First-principles data

[DFT (PBEsol)] trigonal GaAlPAs in No. 156: computed widest gap near the Fermi level = 1.057 eV, computed gap between filled and empty levels = 1.057 eV
[HSE06 hybrid DFT] Pb4SeTe3 in R-3m, Sb substituting for Te (site 3 of 3), 16.7% Sb: computed widest gap near the Fermi level = 0.225 eV, computed gap between filled and empty levels = 0.000 eV
[DFT (PBEsol)] In5GaP3As3 in Cm, neutral In vacancy (site 5 of 5), 36-atom cell: computed widest gap near the Fermi level = 0.221 eV, computed gap between filled and empty levels = 0.000 eV
[HSE06+D3(BJ)] orthorhombic Au4FBr3 in No. 35, Zn atom occupying an Au lattice site (ZnAu) (next to 2 Br), on 1 of 16 sublattice sites: computed widest gap near the Fermi level = 1.467 eV, computed gap between filled and empty levels = 0.000 eV
[rev-vdW-DF2] monoclinic InGa5P6 in No. 3: computed widest gap near the Fermi level = 1.282 eV, computed gap between filled and empty levels = 1.282 eV
[DFT (PBEsol)] triclinic Mg2Cd2HgS5 in No. 1, Al atom occupying a Mg lattice site (AlMg) (site 2 of 2), on 1 of 6 sublattice sites: computed widest gap near the Fermi level = 1.157 eV, computed gap between filled and empty levels = 0.000 eV
[r2SCAN meta-GGA] rhombohedral PdNiF6 in No. 148, Pt atom occupying a Ni lattice site (PtNi), on 1 of 4 sublattice sites (remark: doubtful): computed widest gap near the Fermi level = 0.954 eV
[HSE06 hybrid DFT] mohite (Cu2SnS3), Pb atom occupying a Cu lattice site (PbCu) (site 2 of 2), on 1 of 12 sublattice sites: computed widest gap near the Fermi level = 0.561 eV, computed gap between filled and empty levels = 0.000 eV
[HSE06 hybrid DFT] orthorhombic Mg2C3 in No. 58, Re atom occupying a Mg lattice site (ReMg), x_Re = 4.17%: computed widest gap near the Fermi level = 1.023 eV, computed gap between filled and empty levels = 1.023 eV, net spin moment of the cell = 1 μB, largest spin moment on one atom = 0.396 μB
[r2SCAN meta-GGA] anatase TiO2 in I41/amd, Bi substituting for Ti, 1 in 10: computed widest gap near the Fermi level = 1.433 eV, computed gap between filled and empty levels = 0.275 eV; vs measured: undoped TiO2 (anatase, I41/amd): band gap = 3.3 eV (298 K, stated as direct)
[r2SCAN meta-GGA] orthorhombic Y2ScInN4 in No. 65, neutral In-site vacancy (VIn), 32-atom supercell (remark: doubtful: the moment doesn't fit the electron count, so bands are partly filled on this k-mesh): computed widest gap near the Fermi level = 1.272 eV, computed gap between filled and empty levels = 0.000 eV
[DSH] reidite (ZrSiO4): computed widest gap near the Fermi level = 7.360 eV, computed gap between filled and empty levels = 7.360 eV; vs measured: ZrSiO4 (body-centred tetragonal, I41/amd): band gap = 6.5 eV (approximate)
[r2SCAN+rVV10] monoclinic Tl3BS3 in No. 11: computed widest gap near the Fermi level = 1.298 eV, computed gap between filled and empty levels = 1.298 eV
[DFT (PBEsol)] rhombohedral Mg3MoO6 in No. 146, neutral Mg-on-Mo antisite defect (MgMo), 70-atom supercell: computed widest gap near the Fermi level = 2.240 eV, computed gap between filled and empty levels = 0.000 eV
[SOGGA11-X] gamma-CuMoO4, In atom occupying a Cu lattice site (InCu) (site 2 of 3), on 1 of 6 sublattice sites (remark: doubtful): computed widest gap near the Fermi level = 2.490 eV, computed gap between filled and empty levels = 2.490 eV, net spin moment of the cell = 2 μB, largest spin moment on one atom = 0.830 μB
[SOGGA11] monoclinic ZrNbNO3 in No. 4: computed widest gap near the Fermi level = 2.759 eV, computed gap between filled and empty levels = 2.759 eV
[r2SCAN50] monoclinic Al2V2O7 in No. 15, neutral O-site vacancy (v_O) (site 2 of 4), 44-atom supercell: computed widest gap near the Fermi level = 5.532 eV, computed gap between filled and empty levels = 5.532 eV, net spin moment of the cell = 10 μB, largest spin moment on one atom = 1.533 μB
[DD-r2SCANH] monoclinic HfZr2TiO8 in No. 12, neutral Ti-on-Zr antisite defect (TiZr), 36-atom supercell: computed widest gap near the Fermi level = 4.790 eV, computed gap between filled and empty levels = 4.790 eV
[HSE06 hybrid DFT] wolframite-type ScNbO4 in P2/c, Au substituting for Sc, 1 in 4: computed widest gap near the Fermi level = 1.618 eV, computed gap between filled and empty levels = 1.618 eV, net spin moment of the cell = 2 μB, largest spin moment on one atom = 0.984 μB; vs measured: undoped ScNbO4 (monoclinic wolframite-type, P2/c): band gap = 4.8 eV (powder, UV-vis diffuse reflectance)
[r2SCAN meta-GGA] rhombohedral NaInSe2 in No. 166, Hg atom occupying an In lattice site (HgIn), on 1 of 7 sublattice sites: computed widest gap near the Fermi level = 1.202 eV, computed gap between filled and empty levels = 0.000 eV
[HISS] cubic Sr3GeO5 in No. 215, Al atom occupying a Ge lattice site (AlGe), on 1 of 4 sublattice sites: computed widest gap near the Fermi level = 4.194 eV, computed gap between filled and empty levels = 0.000 eV, net spin moment of the cell = 1 μB, largest spin moment on one atom = 0.253 μB
[revPBE0] monoclinic K2TiS3 in No. 15, Hf atom occupying a Ti lattice site (HfTi), on 1 of 4 sublattice sites: computed widest gap near the Fermi level = 3.051 eV, computed gap between filled and empty levels = 3.051 eV
[HSE06+D3(BJ)] trigonal Zr2PtS6 in No. 164, vanadium atom occupying a Pt lattice site, on 1 of 4 sublattice sites (remark: doubtful): computed widest gap near the Fermi level = 0.944 eV
[DD-PBE0] orthorhombic Ta2O5 in No. 59, C atom occupying an O lattice site (CO) (site 3 of 3), x_C = 5% (remark: doubtful: the run may have ended in a false, metastable or unconverged electronic or spin state): computed widest gap near the Fermi level = 0.237 eV, computed gap between filled and empty levels = 0.000 eV, net spin moment of the cell = 0.500 μB, largest spin moment on one atom = 0.190 μB; vs measured: undoped Ta2O5 (phase not stated): band gap = 4.0 eV
[DFT (PBEsol)] tetragonal Rb2ZrClBr5 in No. 107: computed widest gap near the Fermi level = 2.628 eV, computed gap between filled and empty levels = 2.628 eV
[r2SCAN0] γ-TeO2 in No. 19, As atom occupying an O lattice site (AsO) (next to 1 Te), on 1 of 16 sublattice sites: computed widest gap near the Fermi level = 2.493 eV, computed gap between filled and empty levels = 2.493 eV, net spin moment of the cell = 1 μB, largest spin moment on one atom = 0.424 μB; vs measured: undoped TeO2 (amorphous): optical gap = 3.79 eV (UV optical absorption)
[HSE06 hybrid DFT] Mg2Cd6S3Se5 in Cm, neutral Se-on-S antisite (site 3 of 3), 32-atom cell: computed widest gap near the Fermi level = 1.958 eV, computed gap between filled and empty levels = 1.958 eV
[HSE06 hybrid DFT] InSnI3 in Cmcm, Se substituting for I (site 2 of 2), 1 in 18 (remark: doubtful): computed widest gap near the Fermi level = 0.823 eV
[HSE06 hybrid DFT] monoclinic Cs3RbCu2P2 in No. 6, Si atom occupying a P lattice site (SiP) (10-fold site), on 1 of 8 sublattice sites: computed widest gap near the Fermi level = 0.912 eV, computed gap between filled and empty levels = 0.912 eV, net spin moment of the cell = 1 μB, largest spin moment on one atom = 0.207 μB
[HSE06 hybrid DFT] tetragonal RbKMg2H6 in No. 123: computed widest gap near the Fermi level = 3.364 eV, computed gap between filled and empty levels = 3.364 eV
[revPBE0] rhombohedral CaNi4O8 in No. 166, Cl atom occupying an O lattice site (ClO) (site 1 of 2), on 1 of 16 sublattice sites: computed widest gap near the Fermi level = 1.995 eV, computed gap between filled and empty levels = 1.995 eV, net spin moment of the cell = 5 μB, largest spin moment on one atom = 1.736 μB
[AM05] monoclinic NaYPO4F in No. 12, Hf atom occupying an Y lattice site (HfY), on 1 of 4 sublattice sites: computed widest gap near the Fermi level = 5.393 eV, computed gap between filled and empty levels = 0.041 eV